Simulation summary

- Ti3CN2 (Immm, orthorhombic): DFT-PBEsol calculated energy band gap 0.00 eV
- SrPbN2 (strontium lead nitride) (I-42d, tetragonal): GW (G0W0@HSE06) calculated energy band gap 1.33 eV
- Ba2RhPd intermetallic (R3m, rhombohedral): HISS+SOC calculated energy band gap 0.00 eV
- BiAgCs2Cl6 double perovskite, (001)-plane biaxial strain: -2.4%, cell clamped out of plane: PBE0 calculated energy band gap 3.37 eV [observed: unstrained BiAgCs2Cl6 (Fm-3m): optical gap 2.61 eV (UV-vis absorption)]
- ZnLiSeCl (R3m, rhombohedral): DD-PBE0 calculated energy band gap 3.71 eV
- SiGe2 (C222_1, orthorhombic): DFT-HSE06 calculated energy band gap 1.34 eV
- BaSi6N8O (Imm2, orthorhombic), at 6 GPa: DFT-HSE06 calculated energy band gap 5.63 eV
- Gd3RbTl2S6 (gadolinium rubidium thallium sulfide) (C2/m, monoclinic): DFT-r2SCAN calculated energy band gap 1.97 eV
- NbOs3 intermetallic (Pm-3m, cubic): DFT-PBEsol calculated energy band gap 0.00 eV
- tetragonal rutile SnO2, biaxial ε_∥ = +1.2%, (110) plane: HISS calculated energy band gap 3.75 eV [observed: unstrained SnO2 (P42/mnm): band gap 3.5 eV (approximate)]
- NbN (niobium nitride) (Pm-3m, cubic): DFT (LDA) calculated energy band gap 0.00 eV [observed: NbN (phase not stated): band gap 0 eV (a metal, no gap)]
- ZrTi3Ag4In4 intermetallic (P-43m, cubic): SG4 (remark: doubtful: the gap is so narrow that the bands may be crossed or inverted) calculated energy band gap 0.02 eV
- MgCd5S4Te2 (Cm): LAK calculated energy band gap 1.45 eV
- BaGeAs2O8 (C2/m, monoclinic), biaxial ε_∥ = -1%, (001) plane: evGW@r2SCAN calculated energy band gap 6.96 eV
- AuAgIn intermetallic (F-43m, cubic): DFT-HSE06 calculated energy band gap 0.00 eV
- double perovskite Ba2LiO6I: DFT-PBEsol calculated energy band gap 2.30 eV
- ordered Sc0.5In0.5N (R-3m, rhombohedral): DFT (LDA) calculated energy band gap 0.90 eV
- B4P2AsSb (Pmm2, orthorhombic), at 10 GPa: DFT-HSE06 calculated energy band gap 1.26 eV
- La2NiSn3 intermetallic (Pmm2, orthorhombic), lattice fixed to that of La2NiGe3: r2SCAN+rVV10 calculated energy band gap 0.00 eV
- ZnMgCdSSe2 (Cc, monoclinic): TASK calculated energy band gap 3.28 eV
- ordered AlP0.625Sb0.375 (Pm, monoclinic), (010)-plane biaxial strain: +2.25%, cell clamped out of plane: B1WC calculated energy band gap 1.18 eV
- ScTaP2 (scandium tantalum phosphide) (R-3m, rhombohedral), lattice fixed to that of ScZrP2: HSEsol+SOC calculated energy band gap 0.00 eV
- Na4BaAs2 (sodium barium arsenide) (R-3m, rhombohedral): DFT-HSE06 calculated energy band gap 1.20 eV
- CaInI3 (calcium indium iodide) (Cmcm, orthorhombic): DFT-HSE06 calculated energy band gap 3.64 eV
- Sn3HgS4 (tin mercury sulfide) (Cmmm, orthorhombic): optB88-vdW calculated energy band gap 0.00 eV
- YBiO3 (yttrium bismuth oxide) (R3c, rhombohedral): DFT-r2SCAN calculated energy band gap 3.59 eV [observed: YBiO3 (defective fluorite-type cubic, Fm-3m): smallest direct gap 3.6 eV (film, spectroscopic ellipsometry and optical transmission)]
- Tl2H2IBr3 (Fmm2, orthorhombic): DFT-HSE06 calculated energy band gap 2.81 eV
- ordered Ge0.5Si3.5C (R3m, rhombohedral): HSE03 calculated energy band gap 0.00 eV
- HfIr2Ga (I4/mmm), -1.6% biaxial strain in the (001) plane: DFT-HSE06 calculated energy band gap 0.00 eV
- ZnNaSeH (R-3m, rhombohedral), biaxial ε_∥ = -0.75%, (11-20) plane: DFT-HSE06 calculated energy band gap 3.30 eV
- ScIn2AlN4 (scandium indium aluminum nitride) (R3m, rhombohedral), (0001)-plane biaxial strain: +2%, cell clamped out of plane: GW (G0W0@PBEsol) calculated energy band gap 2.15 eV
- BaIrRhB2 (barium iridium rhodium boride) (F222, orthorhombic): optB88-vdW calculated energy band gap 0.00 eV